Calculated properties

| Crystal | Space group | Case | Functional | Remark | Maximum zone-center phonon frequency (no LO-TO splitting) [cm-1] | experimental value |
|---|---|---|---|---|---|---|
| PdBaGe3 | I4mm | at p = 0.5 GPa | MACE-MPA-0 (machine-learned potential) | without LO-TO splitting | 185 | - |
| CaO2 | Cmcm | on the lattice of SrO2 | HSE06 | without LO-TO splitting | 904 | - |
| PtTlF6 | C2/m | - | optB88-vdW | without LO-TO splitting | 558 | - |
| Hf5Ta2 | I4/mmm | - | r2SCAN | without LO-TO splitting | 159 | - |
| beryllium telluride (BeTe) | P42/mnm | at p = 2 GPa | r2SCAN | without LO-TO splitting | 523 | BeTe (F-43m): highest zone-centre phonon = 461 cm⁻¹ (film, Raman scattering) |
| Cu4Ca2Te3Se | Cm | at p = 6 GPa | r2SCAN | without LO-TO splitting | 237 | - |
| RuMoV2 | Fm-3m | - | r2SCAN | without LO-TO splitting | 255 | - |
| caesium lead bromide (CsPbBr3) | R-3c | (0001) biaxial strain, ε = +1.5% | PBEsol | without LO-TO splitting | 153 | - |
| TiAl3 | Pm-3m | at 12 GPa | HISS | without LO-TO splitting | 418 | - |
| Ga5RhSc | P4/mmm | - | HSE06 | without LO-TO splitting | 265 | - |
| In4Al2P3Sb3 | P3m1 | +1.6% uniaxial strain along [11-20], other dimensions held | PBEsol | without LO-TO splitting | 415 | - |
| SnCd2SiP4 | I-4 | - | PET-OMat-S (machine-learned potential) | without LO-TO splitting | 437 | - |
| Al2InP2N | Imm2 | - | r2SCAN | without LO-TO splitting | 723 | - |
| NbSc2KO6 | C2/m | - | HSE06 | without LO-TO splitting | 821 | - |
| ZnBe4SSe4 | I-4m2 | - | HSE06 | without LO-TO splitting | 606 | - |
| MgZr3 | Pmm2 | - | EAM (force field) | without LO-TO splitting | 304 | - |
| Ge5Si3 | Pm | (001) plane strained biaxially by +3.6%, remaining dimensions unchanged | MACE-MPA-0 (machine-learned potential) | without LO-TO splitting | 306 | - |
| HgMgLi2N2 | R3m | - | PET-OMat-S (machine-learned potential) | without LO-TO splitting | 518 | - |
| In3GaS3Se3 | R3 | - | LDA | without LO-TO splitting | 292 | - |
| ZrLa2SrO6 | R-3 | - | SevenNet-l3i5 (machine-learned potential) | without LO-TO splitting | 619 | - |
| γ-InSe | R3m | - | r²SCAN+D3(BJ) | without LO-TO splitting | 229 | highest zone-centre phonon = 227 cm⁻¹ (gamma (layered), Raman) |
| MnCo3 | Pm-3m | - | MACE-MPA-0 (machine-learned potential) | without LO-TO splitting | 212 | - |
| InScAl3N5 | R3m | +2.4% uniaxial strain along [0001], other dimensions held | r2SCAN | without LO-TO splitting | 796 | - |
| Al3GaSc2 | R-3m | - | PET-MAD-S 1.6 (machine-learned potential) | without LO-TO splitting | 457 | - |
| Mn2CuAs2O8 | P-1 | - | r2SCAN | without LO-TO splitting | 852 | - |
| Hf2ZrVN4 | P4mm | - | PBEsol | not the ground state; without LO-TO splitting | 680 | - |
| InCu2LaO4 | P-3m1 | (0001) biaxial strain, ε = +3% | vdW-DF-C09 | without LO-TO splitting | 687 | - |
| Al2In2CaBaTe8 | P422 | (001) biaxial strain, ε = -1% | r2SCAN | without LO-TO splitting | 324 | - |
| AgCuZnAl | P4mm | - | PET-OMat-S (machine-learned potential) | doubtful: it relaxed to a cell whose proportions differ from the given one's by over 8%; without LO-TO splitting | 255 | - |
| TaYAs | I4/mmm | - | r2SCAN | without LO-TO splitting | 221 | - |
| ZnZr2N | R-3m | - | HSE06 | without LO-TO splitting | 526 | - |
| PdSb2 | Pnnm | - | WC | without LO-TO splitting | 209 | - |